Calculated properties

At the r2SCAN level, Ta3As (I-4) shows a lattice constant a of 10.34 Å, a lattice constant c of 5.121 Å, a density of 14.98 g/cm³, a mean distance to the nearest neighbour of 2.608 Å and a shortest distance between two atoms of 2.603 Å.

At the PET-OMat-S (machine-learned potential) level, Pb₂Si₄CGe₅ (R3) shows a volume of 21.5 Å³/atom.

According to HISS, the palladium telluride Pd₃Te₂ (R32) has a calculated band gap of 0.00 eV.

At the r2SCAN level, Pb substituting for Ag in Sc2IrAg (P4/mmm) (1 in 8) shows a density of states within about 0.4 eV of the Fermi level of 0.552 states/eV per atom.

According to PET-MAD-S 1.6 (machine-learned potential), the Hf-Zn-Al-Ga compound Hf₁₀Zn₄AlGa (Cmmm) has a shear modulus (Hill average) of 45.43 GPa, a Young's modulus (Hill average) of 119.5 GPa, a highest zone-centre vibration of the computed cell of 260.1 cm⁻¹, an energy of mixing from Hf5Zn2Al and Hf5Zn2Ga in the I4/mmm structure of 0.222 meV/atom, a Poisson's ratio (Hill average) of 0.315 and a longitudinal speed of sound in a polycrystal of 3.771 km/s.

At the HISS level, the Ta-Rh-Cu-Ga compound TaRhCuGa (F4̄3m) shows a calculated smallest direct gap of 1.609 eV.

According to PBEsol, the (110) surface of Mg-Ti-Au compound MgTiAu₄ (P4/mmm) (film 9.6 angstroms in thickness) has a surface energy of 1.17 J/m2.

According to SOGGA, the (100) surface of Mn-Fe-Co compound MnFe₃Co₂ (Cmmm) (film 7.9 angstroms in thickness) has a net magnetic moment of 2.45 μB/atom.

According to PBEsol+D3(BJ), a nanosheet of Al₂Mg₂Se₃Te₂ (P3̄m1) (2 ML) has an electron affinity of 3.34 eV.

At the AM05 level, the (112̄0) surface of magnesium cadmium zinc telluride MgCdZn₃Te₅ (R3m) (film 8.8 angstroms in thickness) (remark: doubtful: it includes the strain energy of another functional's geometry) shows a surface energy of 0.26 J/m2.

At the PBEsol level, Sb₂InSe₄Cl (P1̄) shows a lattice constant a of 3.970 Å, a lattice constant c of 8.487 Å, a density of 5.775 g/cm³, a mean distance to the nearest neighbour of 2.757 Å and a mean distance from Se to its 3 nearest neighbours of 2.740 Å.

According to r2SCAN, Zr2Ti2Fe2As3 (Amm2) has a calculated band gap of 0.00 eV.

According to r2SCAN, the (100) surface of scandium sulfide Sc₂S (P4/nmm) (film 10.8 angstroms in thickness) has a surface energy of 1.22 J/m2.

According to PBEsol, the (112̄0) surface of Ba-Ca-Zn-Ga compound BaCa₂Zn₂Ga₂ (R3̄m) (film 6.8 angstroms in thickness) has a density of states within about 0.2 eV of the Fermi level of 0.863 states/eV per atom.

At the PBEsol level, Zn₄MgS₄Te (R3m) shows a mean electron effective mass of 0.15 m_e.

At the r2SCAN level, Nb-site Sn (Sn_{Nb}) in Heusler AlCo₂Nb (Fm3̄m) (1 of 8 replaced) shows a lattice constant a of 5.936 Å, a mean distance from the doped site to its 8 nearest neighbours of 2.605 Å and a change in volume per atom of 0.309 %.

At the HSE06+D3 level, a nanosheet of Sb₂S₂Te (R3̄m) (3 ML) shows a calculated smallest direct gap of 1.457 eV.

According to PET-OMAD-S (machine-learned potential), a neutral vacancy on the In sublattice (V_{In}) in Hf-In-Al compound Hf₉In₂Al (P4/mmm) (24-atom supercell, elemental reference states) has a formation energy of 3.08 eV.

At the SG4 level, Mo-site Nb (Nb_{Mo}) (site 3 of 4) in Ta-Mo compound TaMo₃ (P1̄) (1 of 24 replaced) (remark: doubtful: it includes the strain energy of another functional's geometry) shows a substitution energy of 0.04 eV.

At the PBEsol+D3(BJ) level, LiSrBO3 (P21/c) shows a calculated widest gap near the Fermi level of 4.407 eV and a calculated gap between filled and empty levels of 4.407 eV. Experiment gives LiSrBO3 (P21/c) an optical gap of 5.81 eV (powder, Gd-doped phosphor study, sol-gel, diffuse reflectance).

According to r2SCAN, the (100) surface of hafnium aluminum silicide Hf₂AlSi₂ (Immm) (film 7.7 angstroms in thickness) has a density of states within about 0.2 eV of the Fermi level of 0.516 states/eV per atom.

According to rev-vdW-DF2, the indium selenide In₃Se (R3̄m) (remark: doubtful: it includes the strain energy of another functional's geometry) has a formation energy of -0.20 eV/atom.

At the TM level, SnMg₄GeO₈ (F4̄3m) shows a volume of 10.7 Å³/atom.

At the r2SCAN level, Ge-site Si (Si_{Ge}) in hafnium ruthenium germanide Hf₃Ru₄Ge (Pmmm) (1 of 4 replaced) shows a lattice constant a of 3.216 Å, a lattice constant b of 4.459 Å, a lattice constant c of 8.903 Å, a mean distance from the doped site to its 14 nearest neighbours of 2.873 Å and a change in volume per atom of -0.405 %.

At the HISS level, the tantalum niobium tungsten carbide Ta₂NbWC₃ (R3m) shows a density of states within about 0.4 eV of the Fermi level of 0.278 states/eV per atom.

At the MS-PBEl level, a neutral Bi-on-Ca antisite (site 2 of 2) in Ca8BiSb5 (I-4) (28-atom cell, from the pure elements) (remark: doubtful: it includes the strain energy of another functional's geometry) shows a formation energy of 1.54 eV.

At the r2SCAN level, monoclinic indium niobate shows a bulk modulus of 182 GPa. When InNbO4 (P2/c) is measured, the bulk modulus is 179 GPa (powder, synchrotron X-ray diffraction under pressure).

According to r2SCAN+D4+SOC, In4AlP2As3 (Cm) has a mean electron effective mass of 0.06 m_e.

According to BLYP, Fe5Al4Si (P4/mmm) has a net magnetic moment of 0.21 μB/atom.

According to MS1, a (0001) film of Ir4Co (about 11 Å thick ({111} on the underlying cubic axes), with Rh for the outermost Ir) has a density of states within about 0.2 eV of the Fermi level of 1.181 states/eV per atom, a spin polarisation near the Fermi level of -7.45 % and a largest spin moment on one atom of 1.543 μB.

According to rev-vdW-DF2, MnBr₂ (manganese bromide) (P6₃mc) has a calculated band gap of 1.26 eV. Experiment gives MnBr2 (P-3m1) a band gap of 4.4 eV (film, 1 layer, 1.7 K, scanning tunnelling spectroscopy).

According to HSE06, the (112̄0) surface of Ir-Cu compound IrCu₃ (R3̄m) (film 3.9 angstroms in thickness) has a work function of 4.41 eV.